First-principles data

| Compound | Symmetry | Case | Method | Remark | 300 K lattice-scattering resistivity in the basal plane [μΩ·cm] | 300 K lattice-scattering resistivity along c [μΩ·cm] | Total EPC strength λ | Electron MFP at 300 K [nm] | expt. |
|---|---|---|---|---|---|---|---|---|---|
| intermetallic SrPd2Ga3 | P6/mmm | - | DFT-r2SCAN | - | 29.32 | 24.12 | 0.751 | 4.777 | - |
| intermetallic HfRuIr6 | P4/mmm | - | DFT-r2SCAN | - | 16.61 | 15.19 | 0.421 | 5.335 | - |
| intermetallic Ag2Al | P-62m | - | DFT-r2SCAN | - | 6.150 | 10.71 | 0.289 | 19.30 | Ag2Al (P63/mmc): resistivity 29.7 μΩ cm (298 K) |
| yttrium gallium telluride (Y2GaTe) | R-3m | keeping the La2GaTe lattice | DFT-PBEsol | - | 47.57 | 135.0 | 0.405 | 4.818 | - |
| intermetallic ZnAg6Al | P-6m2 | keeping the MgAg6Al lattice | DFT-r2SCAN | - | 9.430 | 6.409 | 0.374 | 14.64 | - |
| Y3PSe2 | P-3m1 | keeping the Y3PS2 lattice | DFT-PBEsol | - | 16.34 | 15.10 | 0.374 | 8.207 | - |
| TiWCAs | P-6m2 | - | DFT-r2SCAN | - | 64.63 | 48.15 | 0.872 | 2.834 | - |
| Zr3Cu4Si2 | P-62m | - | DFT-r2SCAN | doubtful | 81.90 | 66.56 | 0.321 | 4.840 | - |
| molybdenum boride (Mo3B2) | P4/mbm | - | DFT-PBEsol | - | 17.73 | 28.89 | 0.613 | 4.799 | - |
| intermetallic Ag3Zn | P6_3/mmc | - | DFT-r2SCAN | - | 5.768 | 4.142 | 0.314 | 19.87 | - |
| SrZn2AlSi | I4mm | - | DFT-r2SCAN | - | 12.40 | 32.20 | 0.290 | 13.84 | - |
| intermetallic Y2PtNi | P4/mmm | - | DFT-r2SCAN | - | 10.72 | 11.15 | 0.335 | 8.854 | - |
| intermetallic Ru3Al5 | P4mm | - | DFT-r2SCAN | - | 30.29 | 94.74 | 0.893 | 5.536 | - |
| Ta5NbCN2 | P3m1 | - | DFT-r2SCAN | - | 31.94 | 34.18 | 0.634 | 4.017 | - |
| intermetallic Pt2Sn | I4/mmm | - | DFT-r2SCAN | - | 5.436 | 3.588 | 0.241 | 22.04 | - |
| barium nickel tin germanide (BaNiSn2Ge) | I4mm | keeping the SrNiSn2Ge lattice | DFT-PBEsol | - | 18.96 | 24.67 | 0.302 | 10.36 | - |
| molybdenum nitride (Mo3N) | R-3c | - | DFT-PBEsol | - | 41.70 | 28.48 | 0.786 | 2.576 | - |
| intermetallic Zr2ZnAl3 | P6_3/mmc | - | DFT-PBEsol | - | 37.80 | 21.79 | 0.173 | 8.044 | - |
| yttrium nickel phosphide (YNi6P4) | P-6m2 | - | DFT-r2SCAN | - | 43.41 | 24.01 | 0.311 | 5.474 | - |
| face-centered cubic gold | - | +1.5% strain applied along the [001] axis | DFT-r2SCAN | doubtful: the k-mesh, or the interpolation on it, may be too coarse | 2.876 | 2.922 | 0.212 | 30.57 | unstrained Au (Fm-3m): resistivity 2.3 μΩ cm (298 K), resistivity 2.2 μΩ cm (bulk value), electron–phonon coupling constant 0.13 (femtosecond pump-probe reflectivity) |
| intermetallic TiZn3 | P6_3/mmc | - | DFT-r2SCAN | - | 28.70 | 28.80 | 0.430 | 6.900 | - |
| ordered Hf0.5Ti1.5NbN3 | P312 | keeping the HfNb2Mo3N6 lattice | DFT-r2SCAN | - | 29.85 | 76.14 | 0.650 | 2.942 | - |
| scandium phosphide (Sc2P) | P4/nmm | keeping the Sc2As lattice | DFT-r2SCAN | - | 38.34 | 281.4 | 0.386 | 3.239 | - |
| lanthanum cobalt boride (LaCo2B2) | I4/mmm | at p = 12 GPa | DFT-r2SCAN | - | 22.11 | 12.99 | 0.316 | 8.301 | LaCo2B2 (I4/mmm) at ambient pressure: resistivity 70 μΩ cm (polycrystal, 300 K, DC four-probe) |
| intermetallic Mg3RhCu2 | P4/mmm | - | DFT-r2SCAN | - | 7.010 | 6.272 | 0.244 | 16.96 | - |
| HfTaTi2N4 | I4/mmm | on the lattice of HfZrTi2N4 | DFT-PBEsol | - | 33.82 | 31.63 | 1.472 | 1.844 | - |
| intermetallic BaLaAu2Zn2 | P-3m1 | - | DFT-r2SCAN | - | 21.56 | 67.84 | 0.407 | 6.497 | - |
| MoIr3 | P63/mmc | - | DFT-PBEsol | - | 13.71 | 13.43 | 0.368 | 7.769 | - |
| ordered Zr0.5Ti0.5N | R-3m | - | DFT-PBEsol | - | 15.84 | 14.61 | 0.695 | 4.585 | - |
| ordered Hf0.5Ti0.5Ni3 | P-6m2 | - | DFT-r2SCAN | doubtful | 25.31 | 17.83 | 0.122 | 41.32 | - |
| intermetallic Ag2Pt5Cu | I4/mmm | - | DFT-r2SCAN | - | 7.055 | 10.19 | 0.228 | 13.54 | - |
| LaPtGa3 | I4mm | - | DFT-r2SCAN | - | 24.58 | 32.93 | 0.518 | 6.368 | - |